PBE run on CdNiO2 (P3m1), (11-20) surface, 9.8 Å film finished: magnetization M = 0.50 μB per atom
PBEsol run on O3-type NaCrS2 (R-3m), (11-20) surface, 7.1 Å film finished: magnetization M = 0.75 μB per atom
PBE+U run on FeGa2F9 (P-3m1) finished: magnetization M = 0.42 μB per atom
PBE run on rock-salt CrN (Fm-3m), (110) surface, 4.3 Å film (remark: not the ground state; doubtful) finished: magnetization M = 1.05 μB per atom
LDA+U run on CuCrS2 (R3m) finished: magnetization M = 0.75 μB per atom
LDA run on CeTe3 (Cmcm), ultrathin sheet, 1-layer slab finished: magnetization M = 0.15 μB per atom
optB88-vdW run on IrNi3(11-20) surface (R-3m), thickness t = 5.2 Å finished: magnetization M = 0.53 μB per atom
PBEsol+U run on CsRbKCrF6 (F-43m) finished: magnetization M = 0.30 μB per atom
r2SCAN+rVV10 run on SrNiO2(001) surface (Cmcm), thickness t = 5.6 Å finished: magnetization M = 0.33 μB per atom
PBEsol run on bcc Fe finished: magnetization M = 2.19 μB per atom; vs lab value: saturation moment per atom 2.2 μB (bcc)
PBEsol run on CsFe2SiAs(100) surface (I4mm), thickness t = 7.3 Å finished: magnetization M = 0.69 μB per atom
LDA (VWN) run on fcc Co(111) surface, thickness t = 10.0 Å finished: magnetization M = 1.62 μB per atom
PBEsol run on NiFe(100) surface (C2/m), thickness t = 4.1 Å finished: magnetization M = 1.77 μB per atom
LDA run on PdNi(11-20) surface (R-3m), thickness t = 8.0 Å finished: magnetization M = 0.55 μB per atom
PBE run on FeCo2Ni5 (Pm) finished: magnetization M = 1.14 μB per atom
PBE+D3(BJ) run on NiBr2 (R-3m) finished: magnetization M = 0.67 μB per atom
PBEsol run on NiPt(11-20) surface (P-6m2), thickness t = 8.0 Å finished: magnetization M = 0.59 μB per atom
PBEsol run on D019 Fe3Ge (P6_3/mmc) finished: magnetization M = 1.55 μB per atom; vs lab value: saturation moment per atom 1.637 μB (hexagonal DO19, 5 K, VSM magnetometry)
PBEsol run on LiFeAs(100) surface (P4/nmm), thickness t = 5.7 Å finished: magnetization M = 0.52 μB per atom
HSE06 run on KRbNiO2 (Cmcm) finished: magnetization M = 0.40 μB per atom
r2SCAN run on FeCoPtNi (Pm) finished: magnetization M = 1.46 μB per atom; vs lab value: Fe0.25Co0.25Ni0.25Pt0.25 (alloy, Fm-3m): saturation moment per atom 1.464 μB (magnetization isotherm at 50 K)
r2SCAN run on TbYAl8 (Imm2) finished: magnetization M = 0.59 μB per atom
PBEsol run on fcc Ni finished: magnetization M = 0.63 μB per atom; vs lab value: saturation moment per atom 0.6 μB (bulk)
PBEsol run on Ta2VMoO6 (R3) finished: magnetization M = 0.26 μB per atom
PBE run on MnCo2Pd(110) surface (P4mm), thickness t = 5.8 Å finished: magnetization M = 1.99 μB per atom
r2SCAN run on EuFe2As2 (I4/mmm), (101) surface, 11.0 Å film finished: magnetization M = 2.29 μB per atom
PBEsol run on MgNiCr2O8 (C2/m) finished: magnetization M = 0.17 μB per atom
PBEsol run on CoNiCu (Imm2) finished: magnetization M = 0.74 μB per atom
PBE run on VO2, (100)-oriented slab, thickness ≈ 11 Å, Se substituted for the outermost O finished: magnetization M = 0.32 μB per atom
PBEsol run on LiMnAs(100) surface (P4/nmm), thickness t = 5.7 Å (remark: not the ground state) finished: magnetization M = 0.86 μB per atom
r2SCAN run on FeCu5PtNi (Amm2) finished: magnetization M = 0.49 μB per atom
LDA run on hexagonal FeTe(10-10) surface, thickness t = 10.7 Å finished: magnetization M = 1.06 μB per atom